When Rb$_2$MnTe$_2$ [Ibam] (at 8 GPa) is calculated with PBEsol, the cell parameter a is 7.002 Å, the b is 13.30 Å, the cell parameter along the c axis is 6.439 Å, the ρ is 5.330 g/cm^3, the mean distance to the closest neighbouring atom is 2.881 Å and the shortest bond length from Te to its first coordination sphere is 2.617 Å. Experiment gives Rb2MnTe2 (Ibam) a = 7.667, b = 14.571, c = 6.996 Å (diffraction, on the paper's own axes). When gamma-silicon nitride (-1.6% isotropic strain within the (110) plane) is calculated with r2SCAN (remark: doubtful), the harmonic average of the effective mass of holes over crystal directions is 0.673 m0. We ran PBE on manganese monosulfide (MnS) [P4/nmm] (at 2 GPa) and found that its mean density of states in a window of roughly ±0.2 eV centred on E$_F$ is 0.557 states/eV per atom, its average v$_F$ is 2.814 10⁵ m/s, its spin polarisation in the vicinity of the Fermi level is -11.97 % and its maximum spin magnetic moment on a single atom is 1.420 Bohr magnetons. In experiments on MnS (α, Fm-3m) at ambient pressure, the ordered moment is 5 μB (for Mn, low temperature, neutron diffraction). We ran PET-MAD-S 1.6+D3(BJ) (machine-learned potential) on InAlO$_3$ [R3c] (+3% isotropic strain within the (11$\bar{2}$0) plane) and found that its E$_{strain}$ is 18.79 meV per atom and its half-trace of the in-plane stress tensor (compression negative) is 9.472 GPa. We ran PBEsol on NbHfPb$_{2}$O$_{6}$ [P4/mmm, no. 123] ((001) in-plane biaxial strain of +1.5%) and found that its mean density of states in a window of roughly ±0.2 eV centred on E$_F$ is 0.373 states/eV per atom and its half-trace of the in-plane stress tensor (compression negative) is 5.087 GPa. We ran PET-OMat-S (machine-learned potential) on polar orthorhombic hafnium dioxide [Pca2$_1$] (+1.6% uniaxial strain parallel to [100]) and found that its average volume per atom is 11.4 Å³/atom. When unstrained HfO2 (P21/c) is measured, the volume is 11.53 Å³/atom (diffraction). We ran PET-OMat-S (machine-learned potential) on CuGaW$_2$O$_8$ [P2] and found that its incompressibility is 150 GPa. When ordered Sn$_{1.5}$Ge$_{0.5}$C [P6$_3$mc] is calculated with LDA, the average volume per atom is 18.7 Å³/atom. We ran PBE on Pd3AgSn [R3m] and found that its mean density of states in a window of roughly ±0.2 eV centred on E$_F$ is 0.963 states/eV per atom, its VRH shear modulus G is 21.19 GPa, its VRH Young's modulus is 59.40 GPa, its Poisson's ratio (Voigt–Reuss–Hill average) is 0.402, its polycrystalline longitudinal elastic wave velocity v$_l$ is 3.576 km/s and its transverse wave speed c$_T$ in a polycrystalline solid is 1.450 km/s. When Rb$_2$NaFeF$_6$ elpasolite is calculated with PBEsol, the calculated band-gap energy is 1.53 eV. We ran WC on TiIn [P4/mmm] and found that its Θ$_D$ (elastic) is 356.9 K. We ran GFN1-xTB (tight binding) on wurtzite AlAs [P63mc] and found that its C$_{44}$ is 21.99 GPa. We ran PBE on stannic oxide (SnO$_2$) [C2] and found that its ΔE$_f$ is -1.28 eV/atom. In the lab, SnO2 (P42/mnm) shows a formation enthalpy of -577.6 kJ/mol (298 K). We ran PBEsol on Y3InN4 [I4/mmm] and found that its ΔE$_f$ is -1.32 eV/atom. We ran PET-OMat-S (machine-learned potential) on ScVAs$_2$ [R$\bar{3}$m] (-0.8% isotropic strain within the (0001) plane) and found that its average volume per atom is 18.0 Å³/atom. When BiSb$_3$Te$_6$ [R3m] (-1% uniaxial strain parallel to [1$\bar{1}$00]) is calculated with PBE+D3(BJ), the average volume per atom is 31.9 Å³/atom. We ran r2SCAN on 10H-zinc(II) sulfide (-1% uniaxial strain parallel to [11$\bar{2}$0]) and found that its average volume per atom is 19.5 Å³/atom. Experiment gives unstrained ZnS (10-layer polytype, P63mc) a volume of 19.76 Å³/atom (diffraction). We ran PBE on RhCo$_3$Si$_4$ [R3] (+0.8% isotropic strain within the (0001) plane) and found that its cell parameter a is 6.420 Å, its cell parameter along the c axis is 7.812 Å, its ρ is 7.003 g/cm^3, its mean distance to the closest neighbouring atom is 2.345 Å, its shortest bond length from Rh to its first coordination sphere is 2.410 Å and its maximum first-shell bond length around rhodium is 2.804 Å. We ran PBE on Pb$_2$TiHfO$_6$ [Amm2] (at 3 GPa) and found that its harmonic average of the effective mass of holes over crystal directions is 0.523 m0. When NaAg$_2$NbS$_4$ [I$\bar{4}$2m] is calculated with SevenNet-l3i5 (machine-learned potential), the C$_{44}$ is 11.70 GPa. When PtNi$_2$ [P2/m] is calculated with PBEsol, the average volume per atom is 12.1 Å³/atom. When CuAuBrI [Pmm2] (in the CuAuClI lattice) is calculated with PBEsol, the mean distance to the closest neighbouring atom is 2.483 Å and the ⟨d⟩ from the Br site to its 4 NNs is 2.513 Å. When CdInS$_2$Br [C2/m] is calculated with PBE, the effective mass of electrons is 0.19 m0. When Cd5S3Se2 [R3m] (+2% biaxial strain in the (0001) plane) is calculated with PET-OMAD-S+D3(BJ) (machine-learned potential) (remark: without LO-TO splitting), the highest-frequency Γ mode without LO–TO splitting is 293 cm^-1. When Bi$_3$V$_3$N$_8$ [Pm] is calculated with PBEsol, the effective mass of electrons is 0.82 m0. We ran HSE06 on Ge3Si2 [R3m] (+1.5% biaxial strain in the (100) plane) and found that its calculated band-gap energy is 0.84 eV. When Si0.4Ge0.6 (alloy, amorphous) is measured, the optical gap is 1.41 eV (film, hydrogenated alloy). We ran PBEsol on CoSb2 [Pnnm] and found that its cell parameter a is 5.546 Å, its b is 6.329 Å, its cell parameter along the c axis is 3.346 Å, its ρ is 8.552 g/cm^3, its mean distance to the closest neighbouring atom is 2.516 Å and its shortest bond length from Co to its first coordination sphere is 2.516 Å. Experiment gives CoSb2 (P21/c) a density of 8.34 g/cm³ (300 K). We ran PBEsol on ordered CdS$_{0.5}$Se$_{0.5}$ [P4/mmm] (-1.6% uniaxial strain parallel to [001]) and found that its average volume per atom is 21.0 Å³/atom. When Mn3Co3N8 [R-3m] is calculated with PBE, the mean density of states in a window of roughly ±0.4 eV centred on E$_F$ is 0.653 states/eV per atom, the spin polarisation in the vicinity of the Fermi level is -9.62 % and the maximum spin magnetic moment on a single atom is 2.193 Bohr magnetons. When sodium yttrium fluoride (NaYF$_4$) [R$\bar{3}$m] is calculated with GW (G0W0 from PBEsol), the calculated E$_g$^dir is 10.58 eV. We ran AM05 on Sc$_2$In [P6$_3$/mmc] and found that its average volume per atom is 22.5 Å³/atom. When cubic boron nitride (-2% isotropic strain within the (001) plane) is calculated with MACE-MPA-0 (machine-learned potential), the E$_{strain}$ is 11.07 meV per atom and the half-trace of the in-plane stress tensor (compression negative) is -14.73 GPa.